First-principles data

When manganese metatitanate-II is calculated with GGA-PBE, the largest spin moment on one atom is 4.562 μB. In the lab, it shows an ordered moment of 3.9 μB (for Mn, 2 K, neutron diffraction). When SnSi₃CGe₃ (space group No. 6) (+1% (001) biaxial strain) is calculated with r²SCAN, the volume is 20.2 Å³/atom. We ran GGA-PBEsol on Ta₄VN₅ (space group No. 187) and found that its density of states within about 0.2 eV of the Fermi level is 0.059 states/eV per atom. When Mg₅ZnS₆ (space group No. 12) is calculated with WC, the mean electron effective mass is 0.37 m_e.